{"formula": "Cu2 Ir1", "sg": "I4/mmm", "case": "(110)-plane biaxial strain: -1.5%", "xc": "DFT (PBE)", "density of states within about 0.2 eV of the Fermi level [states/eV per atom]": 0.892, "mean Fermi velocity [10⁵ m/s]": 3.765}
{"formula": "Ni2CuSn", "sg": "Amm2", "case": "at 1.5 GPa", "xc": "DFT (r2SCAN)", "density of states within about 0.2 eV of the Fermi level [states/eV per atom]": 0.571}
{"formula": "fluorite-type CoSi₂", "xc": "DFT (r2SCAN)", "density of states within about 0.2 eV of the Fermi level [states/eV per atom]": 0.321, "mean Fermi velocity [10⁵ m/s]": 7.896}
{"formula": "La2WTe6", "sg": "R-3", "case": "at 1.5 GPa", "xc": "RPBE", "density of states within about 0.2 eV of the Fermi level [states/eV per atom]": 0.697}
{"formula": "Hf1 Mo2 N3", "sg": "P3̄m1", "xc": "r2SCAN+rVV10", "density of states within about 0.2 eV of the Fermi level [states/eV per atom]": 0.468}
{"formula": "Mo4BCP2", "sg": "P-3m1", "xc": "DFT-LDA", "density of states within about 0.2 eV of the Fermi level [states/eV per atom]": 0.688}
{"formula": "Ba1 Sb2 V1", "sg": "I4/mmm", "xc": "DFT-LDA", "density of states within about 0.2 eV of the Fermi level [states/eV per atom]": 0.805, "largest spin moment on one atom [μB]": 0.887}
{"formula": "NaSr2OsS6", "sg": "Fm-3m", "case": "at 6 GPa", "xc": "DFT (r2SCAN)", "density of states within about 0.2 eV of the Fermi level [states/eV per atom]": 0.755}
{"formula": "δ-HfN", "xc": "DFT (PBEsol)", "density of states within about 0.2 eV of the Fermi level [states/eV per atom]": 0.300, "mean Fermi velocity [10⁵ m/s]": 11.01, "shear modulus (Hill average) [GPa]": 170.6, "Young's modulus (Hill average) [GPa]": 428.6, "elastic constant C11 [GPa]": 654.6, "elastic constant C12 [GPa]": 111.8, "lab value": "shear modulus 174 GPa (rock salt), Young's modulus 498 GPa (rock salt, orientation average from single-crystal elastic constants), C11 679 GPa (295 K, neutron scattering), C12 119 GPa (rock salt)"}
{"formula": "S3 Se1 W1 Zr1", "sg": "P3m1", "xc": "DFT (r2SCAN)", "density of states within about 0.2 eV of the Fermi level [states/eV per atom]": 0.267}
{"formula": "Ga1 In1 Li1 Pt1", "sg": "F4̄3m", "case": "with the lattice vectors of LiPtAgGa", "xc": "DFT (PBEsol)", "density of states within about 0.2 eV of the Fermi level [states/eV per atom]": 0.242, "mean Fermi velocity [10⁵ m/s]": 10.44}
{"formula": "Na1 S1 Se1 Ti1", "sg": "Pmm2", "xc": "DFT (r2SCAN)", "density of states within about 0.2 eV of the Fermi level [states/eV per atom]": 0.294, "mean Fermi velocity [10⁵ m/s]": 0.890, "spin polarisation near the Fermi level [%]": 99.29, "largest spin moment on one atom [μB]": 0.919}
{"formula": "Bi2 Cd1 Si1", "sg": "P3m1", "xc": "DFT (PBE)", "density of states within about 0.2 eV of the Fermi level [states/eV per atom]": 0.464, "mean Fermi velocity [10⁵ m/s]": 4.243}
{"formula": "CoPtNi", "sg": "Imm2", "case": "-2% biaxial strain in the (001) plane", "xc": "DFT (PBEsol)", "density of states within about 0.2 eV of the Fermi level [states/eV per atom]": 0.979, "mean Fermi velocity [10⁵ m/s]": 3.152, "spin polarisation near the Fermi level [%]": -60.68, "largest spin moment on one atom [μB]": 1.840}
{"formula": "Ta1 Ti1", "sg": "P3m1", "case": "external pressure of 1.5 GPa", "xc": "DFT (PBE)", "density of states within about 0.2 eV of the Fermi level [states/eV per atom]": 1.412}
{"formula": "FeB-type HfSi", "sg": "Pnma", "xc": "DFT (r2SCAN)", "density of states within about 0.2 eV of the Fermi level [states/eV per atom]": 0.210}
{"formula": "Au1 Cu1 Ni4 Sn2", "sg": "R3̄m", "case": "(0001)-plane biaxial strain: +4.5%", "xc": "DFT (PBE)", "density of states within about 0.2 eV of the Fermi level [states/eV per atom]": 0.633, "energy relative to the unstrained cell [meV/atom]": 44.68, "mean in-plane stress, positive in tension [GPa]": 10.21}
{"formula": "RuPd2Ni3Si3", "sg": "Amm2", "case": "+1.5% biaxial strain in the (001) plane", "xc": "revPBE", "density of states within about 0.2 eV of the Fermi level [states/eV per atom]": 0.542, "energy relative to the unstrained cell [meV/atom]": 4.767, "mean in-plane stress, positive in tension [GPa]": 3.621}
{"formula": "Cd3 Ga2 Pt3", "sg": "Pmm2", "case": "external pressure of 16 GPa", "xc": "DFT (PBEsol)", "density of states within about 0.2 eV of the Fermi level [states/eV per atom]": 0.329}
{"formula": "Nb3CN", "sg": "R3m", "case": "on the lattice of Zr3CN", "xc": "DFT (PBE)", "density of states within about 0.2 eV of the Fermi level [states/eV per atom]": 0.690}
{"formula": "C1 Ge5 Sn2", "sg": "R3m", "xc": "r2SCAN+rVV10", "density of states within about 0.2 eV of the Fermi level [states/eV per atom]": 0.073}
{"formula": "fcc Cu", "xc": "WC", "density of states within about 0.2 eV of the Fermi level [states/eV per atom]": 0.305, "mean Fermi velocity [10⁵ m/s]": 10.87}
{"formula": "Ba1 Ir2 P2", "sg": "I4/mmm", "xc": "DFT (r2SCAN)", "density of states within about 0.2 eV of the Fermi level [states/eV per atom]": 0.487}
{"formula": "B1 P2 Sb1", "sg": "P3̄m1", "case": "with the lattice vectors of AlBP₂", "xc": "revTPSS", "density of states within about 0.2 eV of the Fermi level [states/eV per atom]": 0.307}
{"formula": "NbZrO4", "sg": "P-4m2", "xc": "SCAN", "density of states within about 0.2 eV of the Fermi level [states/eV per atom]": 0.650}
{"formula": "Cl1 O2 W1", "sg": "P4/mmm", "case": "(001)-plane biaxial strain: +1.6%", "xc": "DFT-LDA", "remark": "doubtful", "density of states within about 0.2 eV of the Fermi level [states/eV per atom]": 0.325}
{"formula": "Rh2 Si2 Y1", "sg": "I4/mmm", "xc": "revPBE", "density of states within about 0.2 eV of the Fermi level [states/eV per atom]": 0.424}
{"formula": "Al2 Cs1 Ge2 La1", "sg": "Pmm2", "case": "(001)-plane biaxial strain: -1.2%", "xc": "DFT (PBE)", "density of states within about 0.2 eV of the Fermi level [states/eV per atom]": 0.620, "mean in-plane stress, positive in tension [GPa]": -1.012}
{"formula": "Nb2S3Te", "case": "sheet", "xc": "RPBE", "density of states within about 0.2 eV of the Fermi level [states/eV per atom]": 0.883}
{"formula": "Si4 Ta1 Ti3", "sg": "Pmmm", "case": "external pressure of 3 GPa", "xc": "DFT (r2SCAN)", "density of states within about 0.2 eV of the Fermi level [states/eV per atom]": 0.532}
{"formula": "zinc-blende GaBi", "sg": "F-43m", "case": "+0.8% uniaxial strain along [001]", "xc": "MS2", "remark": "doubtful: the k-mesh, or the interpolation on it, may be too coarse", "density of states within about 0.2 eV of the Fermi level [states/eV per atom]": 0.101}
{"formula": "CrSi2-type TaGe₂", "xc": "DFT (PBE)", "density of states within about 0.2 eV of the Fermi level [states/eV per atom]": 0.365}